Calculated properties

Crystal & Space group & System & Functional & Remark & Result & expt. \\
\hline
F-43m InAs containing 2.8×10²⁰ cm⁻³ of Si_As defects (1.56% of As sites) & - & ordered neutral dopants, r2SCAN+rVV10 lattice parameters of the pristine host, spin-orbit coupling neglected & LAK on r²SCAN geometries & not checked against measurements & VBM energy of the doped crystal relative to the pristine VBM, after alignment at the host cores 0.063 eV; fraction of spectral weight preserved at the valence band edge 93 %; Si share of the VB edge 3.3 %; ΔE$_{C}$ on doping (host-core aligned) 0.046 eV; Bloch character retained by the conduction band edge 99 %; Si-projected weight of the conduction-band edge 0.5 % & - \\
pseudomorphic Pt overlayer on V(100) & - & 3 ML thick & r²SCAN+rVV10 & the slab's magnetism may be an artefact & workfunction 5.77 eV; shortest adlayer–V(substrate) interatomic distance, first adlayer 2.55 angstrom; net Bader charge per atom of the first layer -0.78 e; abs(μ$_{spin}$) per atom (Hirshfeld, top layer) 0.25 μ_B; d-band centre of the outermost atomic layer, referenced to the Fermi energy -2.03 eV & - \\
CH$_{3}$C(O)CHC(CH$_{2}$)O(ads) on the mixed Sc–Si termination of ScSi(010) (unit cell edges c < a < b) & - & - & rev-vdW-DF2 & the program warned about an electronic state & q$_{ads}$ (Bader) -1.48 e; adsorption-induced work function shift Δφ for a surface area of 1.16 nm² per adsorbate 0.47 eV; highest harmonic vibrational frequency of the adsorbate 3094 cm^-1 & - \\
second transition state in the aqueous cleavage of the Ge-H bond of GeH(SiH3)F-H (a cluster model of SiGe) by HF & - & 3 further explicit waters, etchant at 1 mol/L, associative path; at this point: Ge-H breaks and 2 H transfers & B3LYP-D4/C-PCM & - & r(Ge–H_leaving) 1.804 angstrom; absolute value of the imaginary frequency 992 cm^-1 & - \\
interstitial C near the interface of SiO$_{2}$ on the polar faces of 4H-SiC & - & 1.0 Å into the amorphous SiO2 from interface 1, the Si face, (0001), of 4H-SiC against SiO2, bonded to 1 H + 1 O + 1 Si at charge +2, bonded to 1 O + 3 Si at charge -2 & HSE06 & one site in one model; one charge is only metastable; includes a wider rearrangement of the stack; this method missed its lab check; includes rebonding & ε$_{vert}$(-2 → -1) − E$_{VBM}$ of 4H-SiC 2.01 eV; structural relaxation energy after vertical charging, q = -2 to q = -1 1.77 eV; ΔQ between the relaxed geometries of charge states -1 and -2 18.0 amu^½ Å & - \\
clean amorphous HfO$_{2}$ surface & - & reaction Hf* + CH3COOH(g) → Hf(CH3COO)* + H* (on O) at a top Hf atom (originally bonded to 5 O), 1.19 nm² supercell & rev-vdW-DF2//r²SCAN+rVV10 & not checked against measurements; one patch of a glass that a learned potential made & reaction energy of the ligand's uptake -2.55 eV & - \\
monoclinic HfO$_{2}$(001)/amorphous SiO$_{2}$ stack & - & Hf atom (bonded to 8 O at 2.02 to 2.52 Å; 2.3 Å from the defect's centre; 1.1 Å into the monoclinic HfO2 from the interface) at an O vacancy (charge +2; 1.8 Å into the monoclinic HfO2 from the interface) in a stack & PBEsol ΔSCF on HSE06 geometries & atoms' shifts narrowly missed their lab check; one small model of the interface; atoms move off their sites; the frozen core made Hf's shifts 21% too large in test molecules & Hf 4f core-electron binding energy (CEBE) minus its mean inside the monoclinic HfO$_{2}$ without the defect 1.44 eV; initial-state binding-energy shift ΔE$_{init}$ of Hf 4f w.r.t. the interior average of pristine monoclinic-phase HfO$_{2}$ 1.40 eV; Hf 4f final-state shift relative to the mean line of the defect-free monoclinic HfO$_{2}$ interior 0.04 eV & - \\
amorphous In-Ga-Zn-O (In:Ga:Zn = 1:3:2) & - & Zn atom (neighbours O at 1.89, 1.94 and 1.99 Å; H at 1.68 Å; nearest metal Ga at 3.16 Å; 1.68 Å from the defect) at an O vacancy holding one H (charge 0; as H on metal; the missing O was bonded to 2 Ga and 1 Zn; nearest metals Ga at 1.6 Å, Ga at 1.9 Å, Zn at 2.2 Å, Ga at 3.2 Å and Ga at 3.3 Å) & LAK on r²SCAN geometries & a learned potential made the glass; this form is never the stable one in HSE06 & integrated s spin density within the atom's PAW sphere 0.017 electrons; on-site p spin magnetisation within the PAW radius 0.027 electrons; d-projected spin population within the atomic PAW sphere 0.013 electrons & - \\
F–V pair (neutral atoms, isolated) & - & classical trajectories on the repulsive branch of the lowest potential curve found, F impinging on stationary V, laboratory impact energy & scalar-relativistic r²SCAN & not checked against measurements & S$_{n}$ at 137 eV 117 eV Å²; S$_{n}$ at 412 eV 203 eV Å²; S$_{n}$ at 1373 eV 335 eV Å²; S$_{n}$ at 4119 eV 424 eV Å² & - \\
W(110) (clean surface) & - & reaction HfCp(NMe2)3 → C11H22HfN3* + H* (by C-H scission; HfCp(NMe2)3 = (cyclopentadienyl)tris(dimethylamido)hafnium) at a full inhibitor layer of pyridine (bound by pyridine → C5H4N* + ½ H2; 4.7 per nm²), surface cell area 1.48 nm² & r²SCAN+rVV10 & - & C–H distance of the forming or breaking bond in the activated complex 1.77 angstrom; H–W distance of the forming or breaking bond in the activated complex 1.98 angstrom; C–W distance of the forming or breaking bond in the activated complex 3.24 angstrom & - \\
TaHCp adsorbed on Si-terminated TaSi2(10-12) & - & - & r²SCAN+rVV10//rev-vdW-DF2 & the same calculation in rev-vdW-DF2 missed its lab check & formation energy E$_{f}$ with respect to solid tantalum and gaseous CH$_{4}$ and H$_{2}$ 3.53 eV & - \\
MeSO3H adsorbed on Si(100)-(2×1), with one OH and one H on each dimer, and every OH on the same side of the row & - & coverage 0.85 per nm², reacted: split into CH4SO2 (unbound) and O (on Si), 1 S-O bond opened & ωB97M-V//r²SCAN+rVV10 & not checked against measurements; other products may be lower & energy change on reactive adsorption of the gas-phase molecule (negative if exothermic) -2.73 eV & - \\
YPtP & P-6m2 & r2SCAN structure & PBEsol + Boltzmann transport with a constant mean free path & not checked against measurements & relative resistivity change in a transverse magnetic field (orbital effect, averaged over three axes, B times mean free path of 100 T nm) 0.24 %; relative resistivity change in a transverse magnetic field (orbital effect, averaged over three axes, B times mean free path of 1000 T nm) 12 %; orbital contribution to the longitudinal magnetoresistance at Bλ = 100 T nm, averaged over x, y and z 0.037 %; orbital contribution to the longitudinal magnetoresistance at Bλ = 1000 T nm, averaged over x, y and z 2.2 % & - \\
gaseous aniline & - & - & ωB97M-V without VV10//ωB97X-D3(BJ) & - & net dipole moment 1.51 D; mean electronic polarisability at zero frequency 12.1 Å³ & - \\
beta-silicon nitride & - & silicon–nitrogen divacancy (V$_{Si}$–V$_{N}$), on N bonded to 3 Si at 1.74 Å on average, magnetization 0 μB per cell at charge -1 and 1 μB per cell at charge -2, not the lowest-energy form at charge -2 & r2SCAN & one charge is never the lowest (negative U); such energies were too low in their lab check & vertical transition energy for radiative electron capture, initial charge state -1 0.16 eV; vertical photoionization energy for hole emission from charge state -1 4.83 eV & - \\
bare Au(111) & - & ordered monolayer of the phosphonic acid C12H27O3P (R-PO(OH)2 → RPO3H* + ½ H2, R = dodecyl) & r²SCAN+rVV10 on rev-vdW-DF2 geometries & this kind of calculation missed its lab check; without the herringbone reconstruction & grafting density σ with minimum energy per molecule (σ = 3.43, 3.92 or 4.58) 4.58 molecules/nm² & - \\
W(NtBu)2(NMe2)2 adsorbed on α-quartz SiO2(0001) with 9.7 geminal silanols per nm² & - & molecularly adsorbed at 0.70 per nm² & ωB97M-V//r²SCAN+rVV10 & the same calculation in r2SCAN+rVV10 missed its lab check; at best metastable, as a reacted form is lower in r2SCAN+rVV10 & adsorption energy, negative when adsorption is favourable -0.87 eV & - \\
reaction SiF$_{2}$CH$_{3}$* → CH$_{3}$* + SiF$_{2}$* on Ru/Si-terminated CsCl-type RuSi(110) & - & - & harmonic transition-state theory on optB88-vdW//rev-vdW-DF2 & the same calculation in rev-vdW-DF2 missed its lab check on barriers & log10 k$_{fwd}$ (s⁻¹) at 200 °C 1.2; log10 k$_{fwd}$ (s⁻¹) at 300 °C 3.2; log10 k$_{fwd}$ (s⁻¹) at 400 °C 4.6; log10(k$_{rev}$/s⁻¹) at 300 °C, per site at unit coverages 8.1 & - \\
amorphous phase of InGaZnO$_{4}$ (270 K/ps quench) & - & O atom (bonded to 2 In and 1 Ga at 1.86 to 2.16 Å), defect-free quenched configuration #3 & r2SCAN & such values missed their lab check; a learned potential made the glass & C_Q(¹⁷O) 5.46 MHz; electric field gradient asymmetry parameter 0.60 & - \\
ordered GeSe$_{0.75}$S$_{0.25}$ & P-1 & F at an interstitial site, ordered alloy & r²SCAN+rVV10 with HSE06 band edges & a lower state may be missing & maximum stable charge state 1 e; lowest stable charge state -1 e & - \\
a-SiOC (9 at.% C, H-free, Si$_{42}$C$_{10}$O$_{64}$ supercell) & - & reaction Si-C + H2 → Si-H + H-C of one molecule with one Si-C bond, scission of one typical 1.89 Å bond, first shell of attacked Si: 2 O + 2 C, of departing C: 4 Si, Si–C–Si angles involving this bond 84°, 103° and 112° & rev-vdW-DF2 on r²SCAN+rVV10 geometries & barely checked against measurements; the glass is a bond-switching model; other bonds change too; probably about 0.2 eV too low, to judge by coupled cluster on molecules & transition-state energy relative to the gas-phase molecule and pristine glass 3.12 eV; barrier height from the molecule's lowest-energy configuration adjacent to the bond 2.83 eV & - \\
CoSi$_{2}$(111) without adsorbates, its outer trilayer consisting of one Co plane between two Si planes & - & O atom (in OH; bonded to H, and to Si of the surface) of reacted acetic acid (split into C2H3O (on Co and Si) and OH (on Si)), at a coverage of 0.91/nm² & r²SCAN on r²SCAN+rVV10 geometries & other products may be lower & ground-state partial charge on O from Bader analysis -1.43 e; Bader charge of O with the core hole (hole charge included) -0.90 e; change in adsorbate Bader electron population from the ground state to the core-hole state (overestimates electron transfer) 0.39 & - \\
otherwise clean Si$_{0.5}$Ge$_{0.5}$(001)-(2×1) coherently strained to Si (−2.0% strain) & - & reaction SiHCl2* → SiCl2* + H* (decomposition of an adsorbed fragment; the group's H moves to a surface Si atom that is three or more bonds from its site, and its Si atom bonds to a surface Ge atom that is two bonds from its site) at the two atoms of one dimer (Si-SiHCl2 and Si-H), 2.36 nm² supercell & rev-vdW-DF2//r²SCAN+rVV10 & not checked against measurements; one random arrangement of the alloy; the reference surface relaxed to a lower form & reaction energy -0.29 eV & - \\
CrB-type AlHf & - & - & optB88-vdW//rev-vdW-DF2 & - & formation energy per atom -0.40 eV/atom & formation enthalpy = -0.4135 eV/atom (direct synthesis calorimetry) \\
gas-phase dissociative electron attachment e⁻ + MoF5(NHtBu) → MoF5 + NHtBu⁻ & - & - & PBE0-D3(BJ)//ωB97X-D3(BJ) & not checked against measurements & 0 K thermochemical threshold energy 1.49 eV & - \\
a-In-Ga-O (cation ratio In:Ga = 3:1) & - & O atom (bonded to 2 In and 1 Ga at 1.92 to 2.11 Å), defect-free quenched configuration #1 & LAK on r²SCAN geometries & such values missed their lab check; a learned potential made the glass & C_Q(¹⁷O) 5.85 MHz & - \\
pseudomorphic V overlayer on Fe(100) & - & 2 ML thick & r²SCAN+rVV10 & - & workfunction 3.60 eV; nearest-neighbour distance between first-layer atoms and substrate Fe atoms 2.46 angstrom; net Bader charge per atom of the first layer 0.37 e; abs(μ$_{spin}$) per atom (Hirshfeld, top layer) 1.92 μ_B; d-band centre of the outermost atomic layer, referenced to the Fermi energy 0.80 eV & - \\
isolated slab with 12 metal-atom layers built from bulk antipolar Pbca ZrO$_{2}$ in the (100) orientation & - & orientation given in the axes of a 10.1 × 5.3 × 5.1 Å cell, both faces clean & one-shot HSE06 on r²SCAN+rVV10 orbitals and geometries & not checked against measurements; the k-mesh can miss a band edge & VBM depth below the mean vacuum level of the two faces 8.13 eV; depth of the conduction band minimum below the vacuum level, averaged over both faces 2.88 eV; calculated E$_{g}$ (counting any surface states) 5.25 eV & - \\
CH$_{2}$C(O)CHC(O)O* fragmentation step giving CH$_{2}$C(CH)O* + CO$_{2}$* on an Cu(111) slab & - & - & rev-vdW-DF2 & this method missed its lab check & barrier height from the adsorbed reactant to the transition state 1.07 eV & - \\
acid dissociation [Ce(C$_{2}$H$_{4}$NO$_{2}$)(H$_{2}$O)$_{7}$]²⁺ ⇌ [Ce(C$_{2}$H$_{4}$NO$_{2}$)(OH)(H$_{2}$O)$_{5}$]⁺ + H$_{2}$O + H⁺ in water & - & ligand, in any protonation state: glycinate & LC-ωPBE-D3(BJ)/SMD//B3LYP-D4 with no outer waters and a literature proton hydration energy & the same calculation in ωB97M-V/SMD missed its lab check; the method's mean absolute error on like measurements is 4.1 log units & pK_a at 25 °C 8.1 & - \\
gas-phase electron-impact dissociative ionization C$_{2}$H$_{3}$Cl + e⁻ → H⁺ + CHClCH + 2e⁻ & - & parent molecule: chloroethylene & CCSD(T)//ωB97X-D3(BJ) & - & 0 K thermochemical threshold energy 18.37 eV & - \\
diamond-cubic Ge & Fd-3m & Nb on Ge's site, net spin 1 μB at charge 0 and 2 μB at charge -1 & HISS & such values missed their lab check & emission FWHM at 0 K for electron capture in charge state 0 0.06 eV; emission FWHM at 0 K for hole capture in charge state -1 0.06 eV & - \\